Calculated properties

Calculations on ZnGaNOF6 [P3] with the Bethe-Salpeter equation for an X-ray absorption spectrum (on r²SCAN's bands) yield a cross-section at the first peak of the N K edge by the Bethe-Salpeter equation of 17.11 Mb.
Calculations on Ta2Fe4GaAl [P4/mmm] with r2SCAN yield a density of 11.26 g/cm³, an energy above competing phases of 31 meV/atom and a cohesive energy of 5.33 eV/atom.
With r2SCAN, we obtain for Cs3As4P3 [R3] an electronic permittivity by r2SCAN of 4.91.
With r2SCAN, we obtain for Fe3CoNi4 [P4/mmm] a largest atomic moment of 3.04 μB, a magnetisation of 1.75 T, a size of the spin polarisation at Fermi level of 55 % and a lead of parallel spins over the best other order of 54 meV per magnetic atom.
With r2SCAN, we obtain for Ti2SiN [P63/mmc] a shear modulus of 122 GPa and a Young's modulus of 303 GPa.
Calculations on Ag2TiMoO6 [R3] with r²SCAN+U yield a magnetic moment of 0.0 μB/atom.
With r2SCAN, we obtain for La2NbRh3Be12 [P6/mmm] a volume of 12 Å³/atom.
With HSE06, we obtain for Cd6Sn5As12 [I-43m] a calculated band gap of 0.7 eV.
Calculations on CdZnSb3As(104) [P41] with r2SCAN (remark: may be polar) yield a surface energy of 0.4 J/m2.
Calculations on copper sesquioxide (Cu2O3) [Fdd2] (temperature: 900, bands: hse06, carriers: electrons, doping: 19) with perturbation theory (r²SCAN) yield an electronic permittivity, as AMSET was given it of 14.8.
Calculations on CuFe4AlS8(100) [P-4] with r2SCAN yield a surface energy of 0.6 J/m2.
Calculations on CdSb-type zinc monoarsenide (temperature: 300) with PBEsol yield a lattice thermal conductivity in its best direction at 300 K by the Boltzmann equation in PBEsol of 3.19 W/(m K), a mean lattice thermal conductivity with one isotope of each element at 300 K by the Boltzmann equation in PBEsol of 2.87 W/(m K), a share of the heat-carrying phonons' scattering that is by four-phonon collisions at 300 K by the Boltzmann equation in PBEsol of 10.9 %, a free path beyond which half of the heat is carried at 300 K by the Boltzmann equation in PBEsol of 94.6 nm, a lattice thermal conductivity along a at 300 K by the Boltzmann equation in PBEsol of 2.45 W/(m K) and a lattice thermal conductivity along b at 300 K by the Boltzmann equation in PBEsol of 2.94 W/(m K). When it is measured, the thermal conductivity is 2 W/(m K) (295 K, total conductivity measured at 2-400 K).
Calculations on Ni2BeSi [Fm-3m] with r2SCAN yield a logarithmic mean energy of the phonons that couple in r2SCAN of 21.7 meV, a London penetration depth without defects in r2SCAN of 31 nm, a coherence length without defects in r2SCAN of 1391 nm, a product of λ and the phonons' mean square energy in r2SCAN of 321 meV² and a depairing current density without defects of 8 MA/cm².
Calculations on ZnIn6Pb4 [I4/mmm] with r2SCAN yield a shear modulus of 10 GPa and a Young's modulus of 29 GPa.
With r²SCAN+rVV10, we obtain for RbLiAlF5 [C2/c] a volume of 13 Å³/atom.
With r²SCAN+U, we obtain for YCrGeO5 [Pbam] a bulk modulus of 186 GPa.